Calculations on rhombohedral IrO$_{6}$RuV$_{2}$ (R3) with r2SCAN yield an electronic density of states near the Fermi level (within about 0.2 eV) of 0.502 states/eV per atom, a spin polarization near the Fermi level of 100 % and a maximum spin magnetic moment on a single atom of 1.713 μB.
With PBEsol, we obtain for hexagonal NiSc$_{6}$Te$_{2}$ (P$\bar{6}$2m) (-2.4% axial strain in the [11$\bar{2}$0] direction) a volume per atom of 20.8 Å3/atom.
With PBE, we obtain for an atomically thin sheet of INW an electronic density of states near the Fermi level (within about 0.2 eV) of 0.606 states/eV per atom.
With PBE0@PBE, we obtain for monoclinic GeSi$_{2}$ (C2/m) a calculated lowest direct bandgap of 2.290 eV.
With LDA, we obtain for monoclinic MgO$_{2}$Zn (Cm) (remark: doubtful: it includes the strain energy of another functional's geometry) a ΔE$_{f}$ of -2.17 eV atom⁻¹.
With PBEsol, we obtain for Sc4In3N7 (R-3m) (R-3m order with 14% unlike pairs) a direction-averaged hole mass m$_{h}$ (harmonic mean) of 0.418 mₑ.
Calculations on orthorhombic Co$_{2}$NiPt (Pmmm) (at the lattice parameters of Co$_{2}$PtPd) with LAK yield an electronic density of states near the Fermi level (within about 0.2 eV) of 0.732 states/eV per atom, a mean carrier speed at the Fermi energy of 3.504 10⁵ m/s, a spin polarization near the Fermi level of -66.69 % and a maximum spin magnetic moment on a single atom of 2.177 μB.
With r2SCAN, we obtain for trigonal HgTe (P3$_{2}$21) ((0001) biaxial strain, ε = -0.5%) a volume per atom of 32.5 Å3/atom. Experimentally, unstrained HgTe (F-43m) has a volume of 33.50 Å³/atom (diffraction).
With LDA, we obtain for alpha-cristobalite GeO2 (P41212) (+1% uniaxial strain along [110]) a calculated E$_{g}$ of 3.02 eV. Experiment gives unstrained GeO2 (rutile, P42/mnm) a band gap of 4.6 eV.
Calculations on an atomically thin sheet of Mo$_{3}$S$_{4}$Se$_{2}$ with PET-OMat-S (machine-learned potential) yield an average in-plane Young's modulus of the sheet of 108.0 N/m.
With PBE, we obtain for trigonal Cd$_{6}$S$_{3}$Se$_{2}$Te (P3m1) ((0001) biaxial strain, ε = +0.75%) a cell parameter a of 4.357 Å, a lattice parameter c of 21.10 Å, a density of 5.056 g cm⁻³, an average nearest-neighbour interatomic distance of 2.620 Å, a minimum first-shell distance around Se of 2.664 Å and a maximum first-shell Se–neighbour separation r$_{max}$ of 2.689 Å.
Calculations on rhombohedral Al$_{2}$SeTe (R3m) with PBE+D3(BJ) yield a density of 3.940 g cm⁻³, an average nearest-neighbour interatomic distance of 2.549 Å, a cell parameter a of 3.903 Å, a lattice parameter c of 24.97 Å and an average of the 4 shortest interatomic distances from the Al site of 2.565 Å.
With revPBE, we obtain for trigonal NbO$_{6}$Zr$_{2}$ (P$\bar{3}$m1) a calculated E$_{g}$ of 0.00 eV.
Calculations on rhombohedral Al$_{7}$Mo$_{6}$ (R$\bar{3}$m) with SevenNet-0 (machine-learned potential) yield a volume per atom of 15.2 Å3/atom.
Calculations on cubic AlCuNi (F$\bar{4}$3m) (at the lattice parameters of PtCuAl) with RPBE yield a net magnetic moment μ of 0.00 μB/atom.
Calculations on MgHf2Zr (Pmm2) with PBEsol yield an electronic density of states near the Fermi level (within about 0.4 eV) of 1.033 states/eV per atom.
Calculations on MgSnO3 (R32) (at 5 GPa) with PET-OMat-S (machine-learned potential) yield a volume per atom of 11.3 Å3/atom.
Calculations on tetragonal Hf$_{2}$O$_{9}$Sr$_{3}$Zr (P4/mmm) with r2SCAN yield a volume per atom of 14.0 Å3/atom.
With PBEsol, we obtain for orthorhombic Si$_{4}$TaTi$_{3}$ (Pmmm) (+2% axial strain in the [001] direction) a volume per atom of 14.5 Å3/atom.
Calculations on cubic perovskite CsF$_{3}$Pb (+1% strain along the [111] axis, no transverse cell relaxation) with MACE-MPA-0 (machine-learned potential) yield an elastic strain energy of 0.384 meV/atom and a longitudinal stress in uniaxial tension (+) or compression (−) of 0.519 GPa.
Calculations on cubic AlCdCuNi (F$\bar{4}$3m) with MACE-MPA-0 (machine-learned potential) yield a softest optical mode frequency at q = 0 (negative if unstable) of 121.9 cm^-1.
Calculations on hexagonal Co$_{6}$GeSiTa (P$\bar{6}$) with PBEsol yield a volume per atom of 11.4 Å3/atom.
Calculations on Heusler AlFe$_{2}$Mn with PBEsol (remark: not the ground state) yield a density of 7.239 g cm⁻³, an average nearest-neighbour interatomic distance of 2.434 Å, a cell parameter a of 5.621 Å and an average of the 8 shortest interatomic distances from the Fe site of 2.434 Å. In the lab, it shows a = 5.847 Å (X-ray diffraction).
With MACE-MPA-0 (machine-learned potential), we obtain for monoclinic AuInSn (Cm) ((001) biaxial strain, ε = +3%) a volume per atom of 26.2 Å3/atom.